Simulation summary

Within GGA-PBEsol, CsLiFeS2 (Cmme) (spins 120° spiral) is found to have a largest local magnetic moment (spin contribution) of 2.870 Bohr magnetons.
Cu6Si2O7 (No. 13) was studied in HSEsol, where its computed lowest direct band-gap energy E_dir equals 1.793 eV.
Within GGA-PBEsol, BaGd2Se3 (C2/m) (+1.6% biaxial strain in the (100) plane) is found to have a longest Ba–neighbour distance in the first coordination sphere of 3.218 Å and an out-of-plane strain normal to (100) of -1.448 %.
Measurements on MgZn2 (P63/mmc) find a volume of 16.23 Å³/atom (diffraction). Within GGA-PBEsol, MgZn2 (C2/c) is found to have a V/N of 16.0 A^3/atom.
the Y-Mn-Sn compound YMn2Sn2 (No. 139) was studied in r²SCAN (remark: not the ground state), where its total magnetic moment per atom equals 1.57 μB per atom.
calcium manganese arsenide (CaMnAs) (No. 129) (at p = 4.5 GPa) was studied in BLYP, where its density of states N(E) averaged over approximately E_F ± 0.2 eV equals 0.657 states/eV per atom, its spin polarisation near the Fermi level equals 39.98 % and its largest local magnetic moment (spin contribution) equals 2.333 Bohr magnetons.
Within r²SCAN, ordered Mg2PdGa0.5Al0.5 (No. 189) is found to have a formation energy per atom of -0.52 eV per atom.
Within DFT-LDA, C16H11BrO (No. 14) (at p = 1 GPa) is found to have a computed bandgap energy of 1.87 eV.
the Y-Pd-Zn-Ga compound Y4Pd2ZnGa (No. 166) (at the lattice parameters of Y4Cu2ZnGa) was studied in GGA-PBEsol, where its density of states N(E) averaged over approximately E_F ± 0.2 eV equals 0.625 states/eV per atom, its Hill shear modulus equals 32.31 GPa, its VRH Young's modulus equals 86.53 GPa, its c11 equals 137.1 GPa, its c12 equals 68.61 GPa and its c13 equals 63.89 GPa.
Within SevenNet-l3i5 (machine-learned potential), scandium iridium oxide (Sc3IrO6) (No. 148) (biaxial ε_∥ = -1%, (0001) plane) is found to have a V/N of 12.1 A^3/atom.
ordered Hf0.5Ti0.5S1.5Se0.5 (No. 6) ((100) biaxial strain, ε_∥ = +1.5%, ε_⊥ = 0) was studied in HSE06+D3, where its average distance from each atom to its closest neighbor equals 2.477 Å, its minimum distance from S to its nearest neighbors equals 2.449 Å and its longest S–neighbour distance in the first coordination sphere equals 2.531 Å.
indium gallium aluminum phosphide (InGaAlP3) (No. 156) was studied in GGA-PBEsol, where its frequency of the lowest Γ-point optical mode (negative values denote imaginary frequencies) equals 59.16 cm^-1.
Within DFT-LDA, Pb5SSe4 (I4/m) (remark: doubtful: the gap is so narrow that the bands may be crossed or inverted) is found to have a computed lowest direct band-gap energy E_dir of 0.120 eV.
LiNbRuSi (F-43m) was studied in DFT-LDA, where its frequency of the lowest Γ-point optical mode (negative values denote imaginary frequencies) equals 238.6 cm^-1.
Within GGA-PBEsol, epsilon-bismuth sesquioxide (uniaxial strain ε = +1% along [100]) is found to have a median optical transition energy E_med of 5.662 eV, an energy difference ΔE with respect to the unstrained lattice of 0.027 meV per atom and a uniaxial stress σ (positive in tension) of 0.201 GPa.
titanium copper telluride (Ti6CuTe2) (No. 189) was studied in PET-MAD-S 1.6 (machine-learned potential) (remark: without LO-TO splitting), where its maximum zone-center phonon frequency (no LO-TO splitting) equals 298 cm^-1.
Within SevenNet-l3i5 (machine-learned potential), the Ti-Co compound Ti5Co7 (No. 164) is found to have an incompressibility of 193 GPa.
tin palladium selenide (Sn6PdSe2) (No. 189) was studied in HSEsol, where its V/N equals 24.4 A^3/atom.
Within r²SCAN, the Ru-Al compound RuAl2 (No. 62) is found to have a V/N of 13.8 A^3/atom.
Within r²SCAN, a 2D form of cadmium tin oxide (CdSn5O6) is found to have a lattice parameter a of 4.134 Å, a unit-cell parameter b of 10.72 Å, an average distance from each atom to its closest neighbor of 2.164 Å, a thickness between the outermost atoms of 2.374 Å, a minimum distance from Cd to its nearest neighbors of 2.179 Å and a longest Cd–neighbour distance in the first coordination sphere of 2.216 Å.
Within DFT-LDA, SnMg2F6 (P-62m) (+0.5% uniaxial strain along [0001]) is found to have a V/N of 12.9 A^3/atom.
ordered In0.5Ga0.5P0.5Sb0.5 (No. 115) was studied in GGA-PBEsol, where its c44 equals 35.90 GPa, its VRH Poisson's ratio equals 0.283, its Vickers hardness (empirical model) equals 4.417 GPa, its longitudinal sound speed in the polycrystalline material equals 4.303 km/s, its transverse sound velocity v_t of the polycrystalline aggregate equals 2.369 km/s and its Debye temperature from elastic wave velocities equals 262.5 K.
As measured, Ni0.5Pt0.5 (alloy, Fm-3m) at ambient pressure has an ordered moment of 0.28 μB (for Ni, magnetic diffuse neutron scattering). NiPt (Pmma) (at 6 GPa) was studied in MS1, where its density of states N(E) averaged over approximately E_F ± 0.2 eV equals 0.636 states/eV per atom, its avg. Fermi velocity v_F equals 4.022 10⁵ m/s, its spin polarisation near the Fermi level equals -34.70 % and its largest local magnetic moment (spin contribution) equals 1.114 Bohr magnetons.
Within rVV10, C8H18As2O4 (C2/m) (remark: doubtful) is found to have a harmonic mean of the directional hole effective masses of 3.537 m₀.